First-principles data

We ran DFT-r2SCAN on Mg₆Pd₃Sn (P4/mmm) and found that its bulk modulus K is 58 GPa. We ran r2SCAN+DMFT at 600 K with a fixed double counting, paramagnetic, with an assumed rate for phonons on TiTa6MnFe8Sb8 (F-43m) (double counting: fixed, bands: r2scan, kelvin: 600) (remark: with mostly assumed scattering) and found that its DMFT-calculated specific electrical resistance at 600 K is 553 uOhm cm and its DMFT thermopower in the paramagnetic state at 600 K is 114 μV K⁻¹. When AlCo₃Fe₄ (Im3̄m) is calculated with DFT-r2SCAN, the maximum magnetic moment on an individual atom is 2.95 μB, the magnetization is 2.09 T, the absolute spin polarisation at the Fermi level is 71 % and the ferromagnetic stabilization energy relative to the lowest competing magnetic order is 158 meV per magnetic atom. When the (131) surface plane of GeN₂Ti₄ (Cmcm) is calculated with DFT-r2SCAN, the surface energy is 1.90 J m⁻². When CaGe₄Li₃Mg (Amm2) is calculated with DFT-r2SCAN, the ΔE_f is -0.23 eV per atom. We ran r2SCAN+rVV10 on LaOTe₂ (Cmcm) and found that its cell volume per atom is 26.7 Å³ per atom. We ran r2SCAN+D4 on CY₂ electride and found that its bulk modulus K is 66 GPa. When B₅Fe₄Li₂ (Fmmm) is calculated with DFT-PBEsol, the bulk modulus K is 187 GPa. When CoCs₂O₆U (Immm) is calculated with r2SCAN+U, the bulk modulus K is 31 GPa. When CrLiO₂ (Fd3̄m) is calculated with r2SCAN+U, the cell volume per atom is 8.7 Å³ per atom. As measured, CrLiO2 (R-3m) has a volume of 8.76 Å³/atom (diffraction). When BaCuO₂ (Cmcm) is calculated with r2SCAN+U, the calculated E_P at the smallest direct gap is 0.04 eV, the calculated absorption onset relative to the band gap is 0.07 eV, the birefringence (λ = 589 nm) is 0.984 and the 589 nm refractive index is 2.13. We ran DFT-PBEsol on FO₄Tm₃ (R3̄m) and found that its shear modulus G is 60 GPa and its Young's modulus (Y) is 161 GPa. We ran r2SCAN+rVV10 on the (101̄7) surface plane of As₄LiMgY₃ (R3m) and found that its surface energy is 0.83 J m⁻². We ran DFT-r2SCAN on Se₂SnY₃ (C2/c) and found that its spectral width of the hyperbolic region is 0.00 eV, its CIELAB chroma is 2, its color coordinate L* is 66, its red–green coordinate a* is -1, its b* is -1 and its minimum plasma energy over polarizations is 3.64 eV. We ran DFT-HSE06 on Pb₂Se₁₁ (P2₁) and found that its calculated band gap is 1.64 eV. When ZnSi3ON4 (C2/m) is calculated with DFT-r2SCAN, the net magnetization is 0.00 μ_B/atom. We ran DFT-HSE06 on Cu₂NiO₈V₂ (P2₁/c) and found that its calculated band gap is 3.29 eV. We ran r2SCAN+rVV10 on Ba₂InSbSe₅ (Cmc2₁) and found that its net magnetization is 0.00 μ_B/atom. We ran DFT-r2SCAN on Ni12Cu8Al3B6 (Fm-3m) and found that its ρ is 7.75 g cm⁻³, its energy relative to the most stable decomposition products is 87 meV per atom, its E_coh per atom is 4.86 eV per atom and its DOS at the Fermi level is 0.43 per eV per atom. When zinc-blende CSn is calculated with DFT-HSE06, the net magnetization is 0.00 μ_B/atom. We ran DFT-r2SCAN on BN₂OP (P2₁) and found that its ΔE_f is -1.32 eV per atom. We ran Boltzmann equation in r2SCAN on GeRu₂Ti (P6₃/mmc) and found that its wave-like tunneling fraction of the lattice thermal conductivity at 300 K from the Boltzmann transport equation with r2SCAN is 14.00 % and its average phonon linewidth-to-frequency ratio at 300 K from the Boltzmann transport equation with r2SCAN is 6.00 %. When the (110) surface plane of AlCuTe₂ (I4̄2d) is calculated with r2SCAN+rVV10, the surface energy is 0.52 J m⁻². We ran r2SCAN+rVV10 on O₂Sb (Pbcn) and found that its ρ is 6.41 g cm⁻³, its energy relative to the most stable decomposition products is 273 meV per atom, its E_coh per atom is 4.13 eV per atom and its DOS at the Fermi level is 0.18 per eV per atom. When O2Sb (orthorhombic, Pna21) is measured, the density is 6.64 g/cm³ (298 K). When O2Sb (phase not stated) is measured, the cohesive energy is 4.1853 eV per atom (0 K). We ran DFT-r2SCAN on CoGe₄Ni (P4/mmm) and found that its bulk modulus K is 131 GPa. When CoGaMnV (F4̄3m) is calculated with DFT-r2SCAN, the net magnetization is 0.00 μ_B/atom. Experimentally, CoGaMnV (alloy, Fm-3m) has a saturation moment per atom of 0.0925 μB (5 K, magnetization). When AlAs₃CdSi (Cc) is calculated with HSEsol, the cell volume per atom is 23.1 Å³ per atom. When In₄MgSe₇ (C2) is calculated with HSEsol, the ΔE_f is -0.77 eV per atom. When half-Heusler BiPdSc (F4̄3m) is calculated with DFT-r2SCAN, the bulk modulus K is 97 GPa. When the (010) surface plane of BiKMg₂Se (P2₁/c) is calculated with r2SCAN+rVV10, the surface energy is 0.48 J m⁻². We ran DFT-r2SCAN on TlInSeS (R3m) and found that its ΔE_f is -0.67 eV per atom. When BeFeMnTi (F4̄3m) is calculated with DFT-r2SCAN, the shear modulus G is 79 GPa and the Young's modulus (Y) is 202 GPa.